Computed values

Task: estimate the MS-B86bl result for Cu4 Ti3 (No. 139) (+2% isotropic strain within the (001) plane).
Answer: net magnetic moment μ 0.06 Bohr magnetons per atom

Task: estimate the MGGAC result for Al1 B1 Ga4 Sb6 (No. 156) (remark: doubtful: the gap is so narrow that the bands may be crossed or inverted).
Answer: calculated lowest direct band-gap energy E_dir 0.024 eV

Task: estimate the hybrid DFT (HSE06) result for stannite Cu2ZnGeSe4 (I-42m) (remark: doubtful: it includes the strain energy of another functional's geometry).
Answer: formation energy per atom -0.49 eV per atom

Q: What does DFT (r2SCAN) give for Fr1 Hg1 Li1 S2 (No. 119) (applied [110]–[001] shear of +0.75%) (remark: without LO-TO splitting)?
A: The highest-frequency Γ mode without LO–TO splitting is 294 cm⁻¹.

Q: What does hybrid DFT (HSE06) give for Pt2 Ru1 Zn1 (No. 119)?
A: The calculated band gap is 0.00 eV.

Task: estimate the DFT-PBEsol result for Pd1 Rh2 (No. 139).
Answer: lowest optical phonon frequency at Γ (imaginary shown as negative) 140.1 cm⁻¹, phonon contribution to the basal-plane electrical resistivity at 300 K 9.167 μΩ-cm, phonon contribution to the c-axis resistivity at 300 K 10.46 μΩ-cm, electron-phonon coupling constant λ 0.435 and mean free path le of conduction electrons at 300 K 4.950 nm

Q: What does DFT (r2SCAN) give for indium oxide (No. 12) (uniaxial strain ε = -1.5% along [100])?
A: The lowest optical phonon frequency at Γ (imaginary shown as negative) is 64.23 cm⁻¹.

Q: What does DFT (r2SCAN) give for Ag3 Co2 Pd1 Sc3 Zn3 (No. 44)?
A: The formation energy per atom is -0.27 eV per atom.

Q: What does WC give for Ba1 Ca2 Mg1 O1 (No. 123)?
A: The lowest optical phonon frequency at Γ (imaginary shown as negative) is 95.02 cm⁻¹.

Task: estimate the SevenNet-0 (machine-learned potential) result for Hg1 Mg3 O4 (No. 187).
Answer: volume per atom 13.4 Å³ per atom

Experimentally, CuI (F-43m) has a volume of 29.08 Å³/atom (diffraction).
Task: estimate the r2SCAN+D3(BJ) result for CuI (C2/m).
Answer: volume per atom 29.8 Å³ per atom

Task: estimate the DFT (r2SCAN) result for Lu3 O12 Sc3 Ta1 (No. 146).
Answer: calculated density 7.494 g/cm³, mean nearest-neighbour (NN) spacing 2.053 angstrom, lattice parameter along the a axis 9.431 angstrom, cell length c 8.912 angstrom, avg. distance from Sc to its 6 NNs 2.152 angstrom and avg. distance from Lu to its 6 NNs 2.215 angstrom

Task: estimate the DFT-PBEsol result for Hf1 N3 Nb1 Zr1 (No. 186).
Answer: lowest optical phonon frequency at Γ (imaginary shown as negative) 64.41 cm⁻¹, phonon contribution to the basal-plane electrical resistivity at 300 K 42.04 μΩ-cm, phonon contribution to the c-axis resistivity at 300 K 33.67 μΩ-cm, electron-phonon coupling constant λ 0.334 and mean free path le of conduction electrons at 300 K 8.575 nm

Task: estimate the DFT-PBEsol result for Mo1 Rh1 (No. 10).
Answer: volume per atom 14.2 Å³ per atom

Q: What does DFT-PBEsol give for CdHg3Se2Te2 (Cmm2) (remark: doubtful)?
A: The mean phonon thermal conductivity κph at a temperature of 300 K is 0.594 W/(m·K) and the isotopically pure lattice thermal conductivity κ_pure at 300 K, averaged over x, y and z is 0.595 W/(m·K).

Task: estimate the DFT-PBEsol result for 1T-palladium diselenide (5 GPa) (remark: doubtful).
Answer: mean Fermi speed 5.982 10⁵ m/s